Calculated properties

Compound; Symmetry; Case; Functional; Remark; Result; experiment
intermetallic ScCo4Al8; I4/mmm; (110) biaxial strain, ε = +1.6%; DFT-PBEsol; -; "density of states within about 0.4 eV of the Fermi level 0.651 states/eV per atom; energy relative to the unstrained cell 6.043 meV/atom; mean in-plane stress, positive in tension 4.408 GPa"; -
intermetallic TiTaAl2; P3m1; (0001) biaxial strain, ε = -2.4%; DFT-PBE; doubtful: the average over energy may be far from the value at the Fermi level itself, and can even change the other way; density of states within about 0.4 eV of the Fermi level 0.843 states/eV per atom; -
tungsten rhenium sulfide (W3ReS8); P-6m2; under an applied pressure of 1.5 GPa; rVV10; -; density of states within about 0.4 eV of the Fermi level 0.262 states/eV per atom; -
β-Fe2PO5; -; -; LAK; -; "density of states within about 0.4 eV of the Fermi level 0.129 states/eV per atom; largest spin moment on one atom 3.935 μB"; Fe2PO5 (Pnma): ordered moment = 4.22 μB (for Fe, the larger of two iron sites, at 12.1 K)
zirconium tungsten nitride (Zr4W3N7); C2/m; -; DFT (LDA); -; density of states within about 0.4 eV of the Fermi level 0.269 states/eV per atom; -
cobalt iron oxide (CoFe2O4); Fd-3m; -3% (001) biaxial strain, out-of-plane dimension fixed; DFT-PBE; -; "density of states within about 0.4 eV of the Fermi level 0.729 states/eV per atom; spin polarisation near the Fermi level -92.53 %; largest spin moment on one atom 2.201 μB"; -
cobalt platinum silicide (CoPtSi2); Pm; under an applied pressure of 3 GPa; DFT-PBEsol; -; density of states within about 0.4 eV of the Fermi level 0.250 states/eV per atom; -
Mg10Al3Tl; Cm; -; DFT-PBEsol; -; density of states within about 0.4 eV of the Fermi level 0.380 states/eV per atom; -
zirconium cobalt germanide (ZrCo6Ge6); P6/mmm; +3% (0001) biaxial strain, out-of-plane dimension fixed; r²SCAN+rVV10; -; "density of states within about 0.4 eV of the Fermi level 0.619 states/eV per atom; energy relative to the unstrained cell 27.23 meV/atom; mean in-plane stress, positive in tension 10.55 GPa"; -
one-dimensional long-period superstructure PdCu3; P4/mmm; at 4.5 GPa; DFT-PBEsol; -; density of states within about 0.4 eV of the Fermi level 0.296 states/eV per atom; -
NbPt3SSe7; P3m1; -; DFT-PBE; -; density of states within about 0.4 eV of the Fermi level 0.342 states/eV per atom; -
Hf3Ta3BC5; Cm; (001) biaxial strain, ε = +0.8%; DFT-PBEsol; -; "density of states within about 0.4 eV of the Fermi level 0.270 states/eV per atom; energy relative to the unstrained cell 2.780 meV/atom; mean in-plane stress, positive in tension 4.612 GPa"; -